Computed values

crystal  space group  system  theory  remark  result  expt.
BiTe (bismuth telluride)  P-3m1, #164  -  r2SCAN+D4  -  volume 35.3 Å³/atom  volume 33.94 Å³/atom (diffraction)
Ca4GdNO4  I4/m, #87  -  DFT-HSE06  -  theoretical band gap 2.39 eV  -
Ag3GdIr3LiO32S8  P-1, #2  -  DFT-r2SCAN  -  bulk modulus 57 GPa  -
TiTaB2  Cmcm  -  DFT-r2SCAN  -  energy of formation -0.89 eV/atom  -
Nd2SmPa3O12 (neodymium samarium protactinium oxide)  Imma, #74  -  DFT-r2SCAN  4f moments left out  net moment 0.00 μB/atom  -
BaHf6N18Rb2Sc9  P-31m, #162  -  DFT-r2SCAN  -  volume 12.8 Å³/atom  -
B2CaO6Pb(10-14) slab  R-3, #148  on: cation  DFT-r2SCAN  -  adsorption energy of H2O on a metal or metalloid ion -1.07 eV; adsorption energy of NH3 on a metal or metalloid ion -1.27 eV; adsorption energy of H2O on a metal or metalloid ion less that of NH3 0.20 eV  -
Ta6Ga2Ge9As  C2  (11-1) surface  DFT-r2SCAN  -  surface energy 1.65 J/m2  -
RbMo3O6  P21/m  -  DFT-r2SCAN  -  energy of formation -2.06 eV/atom  -
Al4As5InTeZn  Pmn21, #31  -  DFT-HSE06  -  theoretical least direct gap 1.99 eV  -
Hf5Ti2Sn2N6 (hafnium titanium tin nitride)  P-3m1, #164  -  DFT-r2SCAN  -  net moment 0.00 μB/atom  -
LaSiAsO6  P312  -  DFT-HSE06  -  theoretical band gap 6.18 eV  -